Compound & Symmetry & System & Theory & Remark & Result & observed \\
\hline
Ag$_{6}$SnSb & P$\bar{6}$m2, #187 & - & HSE06 & - & calculated band gap 0.0 eV & - \\
In$_{2}$HfO$_{5}$ & Cmcm, #63 & - & MACE-MPA-0+D3(BJ) (machine-learned potential) & - & volume 14 Å³ per atom & - \\
CoPt$_{4}$(110) surface & I4/m, #87 & 4.3 Å film & HSE06 & - & calculated band gap 0.0 eV & - \\
MgTi$_{2}$Ir$_{2}$ & - & film with its surfaces parallel to the (101) planes, about 11 Å thick (on the ordered crystal's own axes), with Rh for the outermost Ir & PBEsol & - & mean distance to the nearest neighbour 2.562 Å; height between the outermost atoms 9.954 Å; distance from a replaced site to the nearest atom of the rest of the film 2.357 Å & - \\
WCr2 & - & (10-10) film, about 8 Å thick, with V for the outermost Cr & HISS & - & calculated band gap 0.0 eV & - \\
K$_{2}$Zn$_{3}$O$_{4}$ & C2/c, #15 & neutral Zn vacancy (VZn) (site 1 of 2), 36-atom cell, from the pure elements & PBEsol & - & formation energy 4.2 eV & - \\
Mg$_{4}$LaIr$_{2}$ & P4$_{2}$/mnm, #136 & - & PET-OMat-S (machine-learned potential) & without LO-TO splitting & highest zone-center phonon frequency 334 cm⁻¹ & - \\
Ba$_{2}$Cu$_{4}$Zn$_{5}$(100) surface & C2/m, #12 & 10.2 Å film & HSE06 & doubtful: it includes the strain energy of another functional's geometry & surface energy 0.9 J/m² & - \\
ordered YTe$_{0.125}$Se$_{0.125}$S$_{0.75}$ & Immm, #71 & - & BEEF-vdW & - & volume 23 Å³ per atom & - \\
SrPb3 & Pm-3m & - & PBEsol & - & volume 30 Å³ per atom & SrPb3 (P4/mmm): volume 30.84 Å³/atom (diffraction) \\
CaP$_{2}$ & P2$_{1}$/m, #11 & - & HSE06 & - & calculated band gap 0.0 eV & - \\
TaMo$_{3}$Se$_{6}$Te$_{2}$ & P3m1, #156 & - & r2SCAN+rVV10 & - & density of states within about 0.4 eV of the Fermi level 0.202 states/eV per atom; spin polarisation near the Fermi level -4.23 %; largest spin moment on one atom 0.378 μB & - \\